When Ba4SnP [P4/mmm] (on the lattice of Sr4SnP) is calculated with LDA, the computed band gap is 0.00 eV.

We ran PBE0-1/3 on AgI6LiPb2 [R3] and found that its computed band gap is 4.17 eV.

We ran TASK on F2NbS2 [P-1] (under 2 GPa) and found that its computed smallest direct gap is 2.045 eV.

When Ga2O3 [Pbcn] is calculated with r2SCAN, the volume is 9.4 Å³ per atom. Measurements on Ga2O3 (C2/m) find a volume of 10.44 Å³/atom (273 K, diffraction).

We ran vdW-DF-C09 on Ag3InMg4 [P4/mmm] and found that its density of states within about 0.2 eV of the Fermi level is 0.261 states/eV per atom.

When ilmenite-type GeO3Zn ((0001)-plane biaxial strain: +2.4%, cell clamped out of plane) is calculated with DSH, the computed smallest direct gap is 5.158 eV.

When Ga2In2NSb3 [Pmm2] is calculated with rMS-RPBEl, the energy of formation is 0.13 eV per atom.

We ran HISS on InSrZn2 [F-43m] (remark: without LO-TO splitting) and found that its top optical phonon is 165 cm⁻¹.

When Cu2LaO4Sc [P-3m1] is calculated with MACE-MPA-0+D3(BJ) (machine-learned potential), the energy of formation is -2.35 eV per atom.

When CdTe3Zn2 [C2221] is calculated with Stillinger-Weber (force field), the lowest optical phonon at the zone centre (negative if imaginary) is 62.75 cm⁻¹.

We ran r2SCAN on B2CSe [I-42d] (under 5 GPa) (remark: doubtful) and found that its static permittivity is 9.7.

We ran HSE06 on Al3CoIr2Ti3 [P-62m] and found that its energy of formation is -0.86 eV per atom.

We ran r2SCAN on Al5Ru3 [P4mm] and found that its density is 6.208 g/cm³, its mean distance to the nearest neighbour is 2.643 Å, its lattice constant a is 2.859 Å, its lattice constant c is 14.34 Å and its mean distance from the Ru site to its 12 nearest neighbours is 2.680 Å.

When Ag3F7Zr [Cm] is calculated with r2SCAN (remark: doubtful), the hole mass (harmonic mean over directions) is 7.551 m_e.

When Cd3HgSb4P4 [R3m] is calculated with MACE-MPA-0 (machine-learned potential), the energy of formation is 0.14 eV per atom.

We ran AM05 on ThCr2Si2-type As2LaPd2 (at the lattice parameters of CaPd2As2) and found that its density of states within about 0.2 eV of the Fermi level is 0.313 states/eV per atom.